According to GGA-PBE, sphalerite (zinc(II) sulfide) ((001) plane strained biaxially by +2%, remaining dimensions unchanged) has a computed minimum direct band gap of 1.807 eV. In experiments on unstrained ZnS (sphalerite, F-43m), the band gap is 3.6 eV. According to GW (G0W0 from PBEsol), rock salt magnesium sulphide (Fm-3m) has a computed minimum direct band gap of 5.181 eV. According to GW (G0W0 from PBEsol), tetragonal ScInN2 (scandium indium nitride) (P-4m2) (under uniaxial strain of +2.4% in the [001] direction, other dimensions fixed) has a computed minimum direct band gap of 2.636 eV. According to r2SCANh, wurtzite gallium(III) nitride has a computed minimum direct band gap of 3.074 eV. When it is measured, the band gap is 3.4 eV (2H). At the GLLB-SC level, K4ZnP2 (R-3m) shows a computed minimum direct band gap of 3.318 eV. At the HSE06@PBE level, In3AlP4 (P-4m2) shows a computed minimum direct band gap of 1.887 eV. Experimentally, In3AlP4 (alloy, P63mc) has a band gap of 2.05 eV (nanostructure, 300 K, cathodoluminescence). At the GGA-PBEsol level, rhombohedral C2 Ge1 Si1 (R3m) shows a computed minimum direct band gap of 1.948 eV. At the HSE06@PBE level, trigonal Cd1 O6 Sb2 (P-31m) (using the PbSb2O6 cell parameters) shows a computed minimum direct band gap of 3.122 eV.